First-principles data

Calculations on B20 RuGe (P213) with revPBE+D3 yield a unit cell dimension a of 4.810 Å. In experiments on it, a = 4.846 Å (FeSi type, x-ray diffraction).
With PBE, we obtain for B6 Ba2 H4 O13 (#4) a unit cell dimension a of 6.935 Å, a unit cell dimension b of 8.794 Å, a cell length c of 8.591 Å and an interaxial angle β of 100.96 °.
Calculations on Cu1 Mg2 (#70) with vdW-DF2 yield a unit cell dimension a of 5.338 Å, a unit cell dimension b of 9.206 Å and a cell length c of 18.495 Å. As measured, it has a = 5.284, b = 9.07, c = 18.25 Å (diffraction, on the paper's own axes).
Calculations on cervantite (SbO2) with PBEsol yield a unit cell dimension a of 5.474 Å, a unit cell dimension b of 4.840 Å and a cell length c of 11.799 Å. When it is measured, a = 5.456, b = 4.814, c = 11.787 Å (diffraction, on the paper's own axes).
Calculations on PdH (Fm-3m) with PBE0 yield a unit cell dimension a of 4.093 Å. As measured, PdH (Fm-3m) has a = 4.09 Å (powder, 77 K).
Calculations on Au2 Lu1 (#139) with HSEsol yield a unit cell dimension a of 3.616 Å and a cell length c of 8.881 Å. In experiments on it, a = 3.623, c = 8.875 Å (MoSi2 type).
With PBE0, we obtain for α-BeCl2 (#72) a unit cell dimension a of 6.047 Å, a unit cell dimension b of 11.083 Å and a cell length c of 5.226 Å. In experiments on it, a = 5.285, b = 9.807, c = 5.227 Å (diffraction, on the paper's own axes).
Calculations on spinel ZnGa2O4 (#227) with revTPSS yield a unit cell dimension a of 8.391 Å. In experiments on it, a = 8.34 Å (H1_1 (spinel type), diffraction).
With rVV10, we obtain for SrB4O7 (Pmn21) a unit cell dimension a of 10.799 Å, a unit cell dimension b of 4.469 Å and a cell length c of 4.283 Å. Experiment gives it a = 10.724, b = 4.447, c = 4.239 Å (diffraction, on the paper's own axes).
With r²SCANh, we obtain for monoclinic TaNi3 a unit cell dimension a of 4.487 Å, a unit cell dimension b of 5.053 Å, a cell length c of 8.538 Å and an interaxial angle β of 101.02 °. In the lab, it shows a = 4.532, b = 5.125, c = 8.632 Å (quoted cell, on the paper's own axes).
With revPBE+D3, we obtain for cubic KMnF3 a unit cell dimension a of 4.265 Å. In experiments on KMnF3 (Pm-3m), a = 4.189 Å (cubic perovskite, 298 K).
With AM05, we obtain for ZnAs2 (P21/c) a unit cell dimension a of 9.225 Å, a unit cell dimension b of 7.681 Å, a cell length c of 8.021 Å and an interaxial angle β of 102.57 °. Experimentally, ZnAs2 (P21/c) has a = 9.287, b = 7.691, c = 8.01 Å (X-ray diffraction, on the paper's own axes).
With r²SCAN0, we obtain for EuIr2Si2 (I4/mmm) a unit cell dimension a of 4.088 Å and a cell length c of 10.317 Å. In the lab, it shows a = 4.074, c = 10.108 Å (diffraction).
With BEEF-vdW, we obtain for Ag2 Ba1 S4 Sn1 (#23) a unit cell dimension a of 6.935 Å, a unit cell dimension b of 7.464 Å and a cell length c of 8.285 Å. As measured, Ag2 Ba1 S4 Sn1 (I222) has a = 6.885, b = 7.122, c = 8.136 Å (single crystal, single-crystal X-ray diffraction, on the paper's own axes).
Calculations on mixed-valence perovskite CsAuCl3 with LAK yield a unit cell dimension a of 7.527 Å and a cell length c of 10.987 Å. As measured, it has a = 7.51, c = 10.89 Å (K7_6).
With LAK, we obtain for hcp Y (P63/mmc) a unit cell dimension a of 3.689 Å and a cell length c of 5.976 Å. Measurements on it find a = 3.647, c = 5.731 Å (α).